Computed values

K1 Li1 O6 Ta2 (C2, no. 5), +1% biaxial strain parallel to (010); LDA; electron effective mass m* 1.98 m0
Al1 As3 Mn2 (P-6m2, no. 187); PBE; density of states N(E) averaged over approximately EF ± 0.2 eV 0.649 states/eV per atom; spin polarisation near the Fermi level -6.97 %; largest local spin magnetic moment μ_spin 2.835 Bohr magnetons
B1 Be2 F2 O3 Rb1 (R32, no. 155); GW (G0W0 from PBE); calculated bandgap energy 8.8 eV [experimental value: optical gap = 7.75 eV (UV absorption edge)]
Co1 Cu1 Fe1 Pd1 (Pmmm, no. 47), -3% biaxial strain parallel to (001); PBE; density of states N(E) averaged over approximately EF ± 0.2 eV 0.776 states/eV per atom; mean Fermi speed 2.890 10⁵ m/s; spin polarisation near the Fermi level -58.30 %; largest local spin magnetic moment μ_spin 2.894 Bohr magnetons
ordered In0.5Ga0.5N (Cm, no. 8), -1.5% strain applied along the [010] axis; HSE06@PBE; calculated bandgap energy 1.3 eV [experimental value: In0.5Ga0.5N (alloy, wurtzite, P63mc): band gap = 1.75 eV (film, 295 K, optical absorption)]
nitratine (nitrate of soda), +0.5% strain applied along the [11-20] axis; PBEsol; elastic strain energy 0.012 meV per atom; uniaxial stress (tension positive) 0.196 GPa
Ir5 Ru1 (C2/m, no. 12); r2SCAN; cell volume per atom 14 Å³ per atom
Na4 O3 Pb1 (Cc, no. 9); PBEsol; cell volume per atom 17 Å³ per atom
Pd1 Si4 Ti1 Zr2 (Pm, no. 6), +1.2% biaxial strain parallel to (010); SCAN; density of states N(E) averaged over approximately EF ± 0.2 eV 0.507 states/eV per atom
Sb1 Se4 V1 (P-6m2, no. 187), -1% biaxial strain parallel to (0001); LDA; calculated bandgap energy 0.0 eV
Cr1 N3 Nb1 Ti1 (Imm2, no. 44), under 16 GPa pressure; PBEsol; density of states N(E) averaged over approximately EF ± 0.2 eV 0.448 states/eV per atom; spin polarisation near the Fermi level -3.10 %; largest local spin magnetic moment μ_spin 1.809 Bohr magnetons
ordered Sn0.5Ge0.5S (P4/mmm, no. 123); rSCAN; cell volume per atom 22 Å³ per atom